Computed values

Compound & Symmetry & expt. & Functional & Remark & Result \\
\hline
C6H15Cl3N3Sc & P21/m & - & r2SCAN+rVV10 & - & electron mass (at 20° from a) 13 m_e; electron mass (at 20° from the normal to the ab plane) 16 m_e; electron mass (along b) 50 m_e \\
monazite-type PrVO4 & - & PrVO4 (I41/amd): band gap 3.06 eV (optical absorption) & DFT-HSE06 & 4f levels left out & theoretical band gap 5.1 eV \\